{"compound": "Sr3AsBr3", "space_group": "Pm-3m", "method": "r2SCAN+SOC", "theoretical Eg^dir [eV]": 1.812}
{"compound": "Zn2SeTe", "space_group": "R3m, rhombohedral", "method": "rVV10", "remark": "without LO-TO splitting", "highest-frequency Γ mode without LO–TO splitting [1/cm]": 214}
{"compound": "LaRu2SiP", "space_group": "I4mm, tetragonal", "method": "DFT-PBEsol", "volume per atom [Å³/atom]": 16.9}
{"compound": "beta-yttrium disilicate", "method": "DFT (LDA)", "volume per atom [Å³/atom]": 12.7, "lab value": "volume 12.92 Å³/atom (280 K, diffraction)"}
{"compound": "CsK2Rb2F5", "space_group": "C2/m", "method": "DFT-PBEsol", "mean high-frequency relative permittivity": 2.175, "static refractive index n(0) averaged over directions": 1.475}
{"compound": "Zn5CdTe6", "space_group": "P31m, trigonal", "method": "rMS-RPBEl", "theoretical E_gap [eV]": 1.24}
{"compound": "molybdenum (Mo)", "system": "-0.5% axial strain in the [110] direction", "method": "DFT-r2SCAN", "volume per atom [Å³/atom]": 15.6, "lab value": "unstrained Mo (Im-3m): volume 15.57 Å³/atom (diffraction)"}
{"compound": "Cs3AuCl2", "space_group": "I4/mmm, tetragonal", "method": "DFT-PBEsol", "theoretical E_gap [eV]": 2.56}